DFT results

With r2SCAN meta-GGA, we obtain for the Hf-Ag compound HfAg3 (No. 129) a unit-cell parameter a of 3.219 angstrom and a lattice constant c of 14.30 angstrom.
With r2SCAN meta-GGA, we obtain for Ga substituting for Si in Pt3Si (Pnma) (1 in 8) a unit-cell parameter a of 5.635 angstrom, a length of lattice vector b of 7.634 angstrom, a lattice constant c of 5.530 angstrom, a ⟨dNN⟩ (dopant site, 6-fold coordination) of 2.522 angstrom and a relative change in mean atomic volume of 0.166 %.
With r²SCAN+D3(BJ), we obtain for TiBr2I (No. 40) a unit-cell parameter a of 6.060 angstrom, a length of lattice vector b of 6.676 angstrom, a lattice constant c of 12.20 angstrom, a crystal density of 4.502 g/cc, an average distance from each atom to its closest neighbor of 2.614 angstrom and an average nearest-neighbor distance around I (CN = 2) of 2.766 angstrom.
With r2SCAN meta-GGA, we obtain for Ge6C (No. 160) a unit-cell parameter a of 3.818 angstrom and a lattice constant c of 65.69 angstrom.
With r2SCAN meta-GGA, we obtain for a Co substitutional on Cr in chromium nitride (CrN) (No. 139) (1 in 16) a unit-cell parameter a of 2.933 angstrom, a lattice constant c of 4.127 angstrom, a ⟨dNN⟩ (dopant site, 6-fold coordination) of 2.037 angstrom and a relative change in mean atomic volume of -0.823 %.
With r2SCAN meta-GGA, we obtain for a Rh substitutional on In in Pd-In compound PdIn (No. 221) (6.25% Rh) a unit-cell parameter a of 3.256 angstrom, a ⟨dNN⟩ (dopant site, 8-fold coordination) of 2.919 angstrom and a relative change in mean atomic volume of -1.019 %.
With r2SCAN meta-GGA, we obtain for lanthanum scandium bismuth phosphide (La2Sc2Bi2P) (No. 139) a unit-cell parameter a of 4.894 angstrom, a lattice constant c of 16.86 angstrom, a crystal density of 6.715 g/cc, an average distance from each atom to its closest neighbor of 2.800 angstrom and a min. internuclear distance of 2.447 angstrom.
Calculations on a N substitutional on O (site 5 of 5) in NaTePO5 (No. 2) (1 in 20) with HSE06 hybrid DFT yield a unit-cell parameter a of 5.798 angstrom, a length of lattice vector b of 6.595 angstrom, a lattice constant c of 7.009 angstrom, a d_avg (doped site to nearest atom) of 1.656 angstrom and a relative change in mean atomic volume of 0.658 %.
With r2SCAN meta-GGA, we obtain for TiAl3-type Pd3In (I4/mmm) a unit-cell parameter a of 4.132 angstrom and a lattice constant c of 7.490 angstrom. As measured, it has a = 4.1, c = 7.476 Å.
Calculations on a Pb substitutional on Al in beryllium gallium aluminum selenide (BeGaAlSe4) (No. 82) (1 in 8) with r2SCAN meta-GGA yield a unit-cell parameter a of 5.474 angstrom, a lattice constant c of 10.72 angstrom, a ⟨dNN⟩ (dopant site, 4-fold coordination) of 2.751 angstrom and a relative change in mean atomic volume of 1.941 %.
With r2SCAN meta-GGA, we obtain for barium copper arsenide (BaCuAs) (No. 109) a unit-cell parameter a of 4.465 angstrom, a lattice constant c of 14.99 angstrom, a crystal density of 6.133 g/cc, an average distance from each atom to its closest neighbor of 2.780 angstrom and a min. internuclear distance of 2.507 angstrom.
Calculations on a Mo substitutional on W in Sc-W-Cr compound ScWCr4 (No. 216) (12.5% Mo) with r2SCAN meta-GGA yield a unit-cell parameter a of 6.886 angstrom, a ⟨dNN⟩ (dopant site, 16-fold coordination) of 2.889 angstrom and a relative change in mean atomic volume of 0.115 %.
With r2SCAN meta-GGA, we obtain for silver indium aluminum selenide (AgIn4AlSe8) (No. 111) a unit-cell parameter a of 5.838 angstrom and a lattice constant c of 11.71 angstrom.
Calculations on the Mg-Ga-Al compound Mg6GaAl (No. 123) with r2SCAN meta-GGA yield a unit-cell parameter a of 4.336 angstrom and a lattice constant c of 8.674 angstrom.
With r2SCAN meta-GGA, we obtain for Sb substituting for Nb in NbMo2CrN4 (P3m1) (1 in 4) a unit-cell parameter a of 2.820 angstrom, a lattice constant c of 11.50 angstrom, a ⟨dNN⟩ (dopant site, 6-fold coordination) of 2.445 angstrom and a relative change in mean atomic volume of 2.156 %.
With DFT (PBEsol), we obtain for a sheet of SrGe2I6 a unit-cell parameter a of 4.340 angstrom, a length of lattice vector b of 22.88 angstrom and a thickness between the outermost atoms of 3.673 angstrom.
With r2SCAN meta-GGA, we obtain for a F substitutional on O (next to 2 Mn and 1 Pd) in a sheet of manganese palladium oxide (MnPdO4) (1 in 24) (remark: not the ground state) a unit-cell parameter a of 2.939 angstrom, a length of lattice vector b of 5.158 angstrom, a thickness between the outermost atoms of 2.198 angstrom, a ⟨dNN⟩ (dopant site, 3-fold coordination) of 2.122 angstrom and a ΔA_atom/A_atom of 0.803 %.
Calculations on the Mo-Co-Ni compound MoCoNi2 (No. 63) with r2SCAN meta-GGA yield a unit-cell parameter a of 4.958 angstrom, a length of lattice vector b of 8.853 angstrom, a lattice constant c of 4.164 angstrom, a crystal density of 9.894 g/cc, an average distance from each atom to its closest neighbor of 2.469 angstrom and a min. internuclear distance of 2.459 angstrom.
With r2SCAN meta-GGA, we obtain for Cs3Li3Fe3AsS5 (No. 1) (far pair) a unit-cell parameter a of 8.153 angstrom, a length of lattice vector b of 9.667 angstrom, a lattice constant c of 9.744 angstrom and a shortest As···As pair distance d_min of 5.615 angstrom.
Calculations on a Bi substitutional on S (site 1 of 6) in magnesium cadmium sulfide (MgCd2S3) (No. 156) (1 in 18) with r2SCAN meta-GGA yield a unit-cell parameter a of 4.147 angstrom, a lattice constant c of 20.29 angstrom, a ⟨dNN⟩ (dopant site, 4-fold coordination) of 2.854 angstrom and a relative change in mean atomic volume of 2.619 %.
Calculations on LaAuSTe (No. 166) with rVV10 yield a unit-cell parameter a of 4.737 angstrom, a lattice constant c of 36.34 angstrom, a crystal density of 6.991 g/cc, an average distance from each atom to its closest neighbor of 2.808 angstrom and a mean interlayer distance of 12.11 angstrom.
Calculations on a Ge substitutional on C (9-fold site) in titanium chromium carbide (TiCrC) (No. 189) (1 in 9) with DFT (PBEsol) yield a unit-cell parameter a of 5.963 angstrom, a lattice constant c of 3.004 angstrom, a ⟨dNN⟩ (dopant site, 9-fold coordination) of 2.464 angstrom and a relative change in mean atomic volume of 4.242 %.
With r2SCAN meta-GGA, we obtain for the Mn-Fe-Al compound MnFe2Al (No. 225) (remark: not the ground state) a unit-cell parameter a of 5.841 angstrom. In experiments on it, a = 5.836 Å (experiment).
With r2SCAN meta-GGA, we obtain for a Ca substitutional on Mg in antifluorite Mg2Ge (1 in 16) a unit-cell parameter a of 6.422 angstrom, a ⟨dNN⟩ (dopant site, 4-fold coordination) of 2.842 angstrom and a relative change in mean atomic volume of 2.685 %.
Calculations on YTaCo4B4 (P4/mmm) with r2SCAN meta-GGA yield a unit-cell parameter a of 3.448 angstrom and a lattice constant c of 8.890 angstrom.
Calculations on a Si substitutional on Ir in Cu3Au-type NbIr3 (1 in 24) with r2SCAN meta-GGA yield a unit-cell parameter a of 3.897 angstrom, a ⟨dNN⟩ (dopant site, 12-fold coordination) of 2.759 angstrom and a relative change in mean atomic volume of -0.176 %.
With r²SCAN+rVV10, we obtain for AuFeF6 (P-1) a unit-cell parameter a of 4.887 angstrom, a length of lattice vector b of 4.838 angstrom, a lattice constant c of 5.430 angstrom, a crystal density of 5.871 g/cc, an average distance from each atom to its closest neighbor of 1.904 angstrom and an average nearest-neighbor distance around Fe (CN = 2) of 1.809 angstrom.
With r2SCAN meta-GGA, we obtain for CdSnAsSb (Cm) a unit-cell parameter a of 7.752 angstrom, a length of lattice vector b of 4.475 angstrom, a lattice constant c of 7.746 angstrom, a crystal density of 5.608 g/cc, an average distance from each atom to its closest neighbor of 2.662 angstrom and an average nearest-neighbor distance around Sn (CN = 4) of 2.801 angstrom.
Calculations on In substituting for Zn (site 1 of 2) in β-ZnP2 (P21/c) (1 in 8) with r2SCAN meta-GGA yield a unit-cell parameter a of 8.763 angstrom, a length of lattice vector b of 7.314 angstrom, a lattice constant c of 7.730 angstrom, a ⟨dNN⟩ (dopant site, 4-fold coordination) of 2.507 angstrom and a relative change in mean atomic volume of 2.568 %.
Calculations on Pt2GeSi2 (No. 11) with r2SCAN meta-GGA yield a unit-cell parameter a of 5.994 angstrom, a length of lattice vector b of 3.627 angstrom, a lattice constant c of 7.873 angstrom, a crystal density of 10.08 g/cc, an average distance from each atom to its closest neighbor of 2.414 angstrom and an angle β between the conventional lattice vectors a and c of 92.25 °.
With r2SCAN meta-GGA, we obtain for calcium lanthanum copper silicide (CaLa2Cu4Si4) (No. 71) a unit-cell parameter a of 4.134 angstrom, a length of lattice vector b of 4.243 angstrom and a lattice constant c of 23.88 angstrom.
Calculations on the Y-Au-Zn compound YAu4Zn3 (No. 166) with DFT (PBEsol) yield a unit-cell parameter a of 4.398 angstrom, a lattice constant c of 25.09 angstrom, a crystal density of 12.72 g/cc, an average distance from each atom to its closest neighbor of 2.683 angstrom and a min. internuclear distance of 2.618 angstrom.